{"formula": "BaTiAs2", "sg": "P63/mmc", "case": "+1.2% biaxial strain in the (0001) plane", "xc": "r2SCAN", "density of states within about 0.2 eV of the Fermi level [states/eV per atom]": 0.249, "energy relative to the unstrained cell [meV/atom]": 2.379, "mean in-plane stress, positive in tension [GPa]": 1.256}
{"formula": "MgNi2Zn3", "sg": "P6/mmm", "xc": "PET-OMat-S (machine-learned potential)", "formation energy [eV per atom]": -0.19}
{"formula": "body-centered cubic molybdenum", "case": "-3% [001] uniaxial strain", "xc": "EAM (force field)", "energy relative to the unstrained cell [meV/atom]": 16.32, "uniaxial stress, positive in tension [GPa]": -10.91}
{"formula": "CdGaSn2", "sg": "P4/mmm, tetragonal", "case": "constrained to the InGaSn2 lattice", "xc": "HISS", "theoretical band gap [eV]": 0.00}
{"formula": "SiC (silicon carbide)", "sg": "P42/mnm, tetragonal", "case": "-2% [100] uniaxial strain", "xc": "evGW@r²SCAN", "theoretical smallest direct gap [eV]": 3.941, "observed": "unstrained SiC (3C, F-43m): smallest direct gap 6.0 eV (298 K)"}
{"formula": "PbO (lead monoxide)", "sg": "I4/m, tetragonal", "xc": "LDA", "volume [Å³ per atom]": 21.0, "observed": "PbO (P4/nmm): volume 19.88 Å³/atom (300 K, diffraction)"}
{"formula": "K4Se3S", "sg": "P3m1", "xc": "HLE16", "mean electronic relative permittivity": 2.749, "long-wavelength refractive index (mean over directions)": 1.658}
{"formula": "RbAuO2", "sg": "C2/m, monoclinic", "xc": "PBEsol", "static dielectric constant": 7.6}